{"formula": "Li₂Mn₃O₈Te", "sg": "P6₃mc", "xc": "PBE+U", "magnetic moment [μB per atom]": 0.93}
{"formula": "ordered Zr₀.₅Hf₀.₅S₂", "sg": "P6̄m2", "xc": "PBE", "remark": "doubtful: it includes the strain energy of another functional's geometry", "formation energy [eV per atom]": -1.40}
{"formula": "rock-salt lanthanum monophosphide", "case": "+2.4% biaxial strain parallel to (001)", "xc": "PBEsol", "remark": "without LO-TO splitting", "highest zone-center phonon [cm⁻¹]": 195}
{"formula": "purple plague (AuAl2)", "sg": "Fm-3m", "case": "at 4 GPa", "measured": "AuAl2 (Fm-3m) at ambient pressure: a = 5.997 Å (293 K, specimen composition Al1.95Au, X-ray diffraction); AuAl2 (C1, Fm-3m) at ambient pressure: density = 7.5 g/cm³", "xc": "PBEsol", "lattice constant a [Å]": 5.937, "density [g/cm³]": 7.963, "mean distance to the nearest neighbour [Å]": 2.571, "shortest distance from Au to its first shell of neighbours [Å]": 2.571, "longest distance from Au to its first shell of neighbours [Å]": 2.571, "change in volume [%]": -3.170}
{"formula": "ordered Si₂.₅Ge₀.₅N₄", "sg": "Pm", "case": "+3% biaxial strain parallel to (001)", "xc": "r²SCAN", "remark": "doubtful", "energy relative to the unstrained cell [meV/atom]": 26.62}
{"formula": "Cd₂Ge₃MgO₆", "sg": "P4mm", "case": "at 3 GPa", "xc": "rev-vdW-DF2", "lattice constant a [Å]": 3.872, "lattice constant c [Å]": 10.99, "density [g/cm³]": 5.674, "mean distance to the nearest neighbour [Å]": 2.116, "mean distance from the Ge site to its 4 nearest neighbours [Å]": 2.148}
{"formula": "zirconium orthosilicate", "sg": "P2", "measured": "ZrSiO4 (phase not stated): formation enthalpy = -2036 kJ/mol (298 K)", "xc": "LAK", "remark": "doubtful: it includes the strain energy of another functional's geometry", "formation energy [eV per atom]": -3.27}
{"formula": "Ba2Ti2O5S", "sg": "Pmm2", "xc": "MACE-MPA-0 (machine-learned potential)", "formation energy [eV per atom]": -2.83}
{"formula": "BiGeInTe₄", "case": "two-dimensional (2D) nanosheet, biaxial strain ε∥ = -1%", "xc": "PBE0", "remark": "doubtful", "electron affinity [eV]": 4.13}
{"formula": "Pb₆SeTe₅", "sg": "P3̄m1", "case": "-2% [112̄0] uniaxial strain", "xc": "PBEsol", "electron effective mass [electron masses]": 0.12}
{"formula": "C₂CrMo", "sg": "P6₃/mmc", "xc": "PET-OMat-S (machine-learned potential)", "lowest optical phonon at the zone centre (negative if imaginary) [cm⁻¹]": 136.7}
{"formula": "CdMnTe₂", "sg": "Cm", "case": "+1.5% [010] uniaxial strain", "xc": "PBEsol", "volume [Å³ per atom]": 31.5}
{"formula": "CdCl2-type nickel dichloride", "case": "at 3 GPa", "measured": "NiCl2 (CdCl2 type, R-3m) at ambient pressure: ordered moment = 2.11 μB (for Ni)", "xc": "LDA", "largest spin moment on one atom [μB]": 1.341}
{"formula": "zinc-blende AlAs", "sg": "F-43m", "case": "-1% biaxial strain in the (001) plane", "xc": "r²SCAN", "energy relative to the unstrained cell [meV/atom]": 1.799, "mean in-plane stress, positive in tension [GPa]": -1.244}
{"formula": "O₈SiZr₃", "sg": "Pmmm", "xc": "PBEsol", "volume [Å³ per atom]": 10.2}
{"formula": "CoMnNi₆", "sg": "P4/mmm", "case": "+0.8% biaxial strain parallel to (001)", "xc": "optB88-vdW", "remark": "doubtful: it includes the strain energy of another functional's geometry", "energy relative to the unstrained cell [meV/atom]": -2.449}
{"formula": "InNiPd₂", "sg": "F4̄3m", "case": "at 4 GPa", "xc": "PBEsol", "volume [Å³ per atom]": 14.4}
{"formula": "simple cubic elemental silicon", "measured": "Si (Fd-3m): volume = 20.02 Å³/atom (diffraction)", "xc": "r²SCAN", "volume [Å³ per atom]": 16.1}
{"formula": "1T-chromium diselenide", "case": "+1.5% biaxial strain parallel to (0001)", "xc": "rev-vdW-DF2", "volume [Å³ per atom]": 20.1}
{"formula": "TaW₆", "sg": "Fmmm", "case": "-2% biaxial strain parallel to (010)", "xc": "PBE", "longest distance from Ta to its first shell of neighbours [Å]": 2.786, "strain normal to the (010) plane [%]": 1.724}
{"formula": "alpha-trisilicon tetranitride", "sg": "P31c", "measured": "formation enthalpy = -828.7 kJ/mol, or -1.227 eV/atom (powder, 298.15 K, fluorine combustion calorimetry)", "xc": "PBE", "formation energy [eV per atom]": -1.01}
{"formula": "ordered In₀.₂₅Ga₀.₇₅N", "sg": "P3m1", "xc": "PBEsol", "lowest optical phonon at the zone centre (negative if imaginary) [cm⁻¹]": 75.86}
{"formula": "PbLa2TiO6", "sg": "R-3", "xc": "PBE+U", "electron effective mass [electron masses]": 2.79}
{"formula": "Al₂Ga₂O₈Si", "sg": "C2/m", "xc": "PBEsol", "remark": "doubtful: it includes the strain energy of another functional's geometry", "formation energy [eV per atom]": -2.49}
{"formula": "ordered In₀.₂₅Ga₀.₇₅Se₀.₇₅S₀.₂₅", "sg": "P3m1", "case": "+1.5% strain along [0001], no Poisson relaxation", "xc": "PBE+D3(BJ)", "hole mass (harmonic mean over directions) [m_e]": 0.268}
{"formula": "ordered Cd₀.₅Hg₀.₅Te", "sg": "P4̄m2", "case": "+2% strain along [100], no Poisson relaxation", "xc": "PBEsol", "mean distance to the nearest neighbour [Å]": 2.832, "shortest distance from Hg to its first shell of neighbours [Å]": 2.837, "longest distance from Hg to its first shell of neighbours [Å]": 2.844}
{"formula": "Mo2SSe2Te", "sg": "P3m1", "xc": "PBEsol", "calculated band gap [eV]": 0.31}
{"formula": "ordered In₀.₇₅Ga₀.₂₅P", "sg": "Pmmm", "case": "at 3 GPa", "xc": "PW91", "remark": "doubtful", "density of states within about 0.2 eV of the Fermi level [states/eV per atom]": 0.370}
{"formula": "Ga₆Mn₆Y", "sg": "Immm", "xc": "PBE", "formation energy [eV per atom]": -0.20}
{"formula": "O₄TiW", "sg": "Pmn2₁", "case": "+1% biaxial strain parallel to (001)", "xc": "PBEsol", "volume [Å³ per atom]": 10.8}
{"formula": "SrPbTi2O6", "sg": "P4/mmm", "xc": "RPBE", "remark": "doubtful", "hole mass (harmonic mean over directions) [m_e]": 1.496}
{"formula": "CdZnGa4O8", "sg": "F-43m", "case": "+1.2% uniaxial strain along [110]", "xc": "PBEsol", "remark": "doubtful", "hole mass (harmonic mean over directions) [m_e]": 1.914}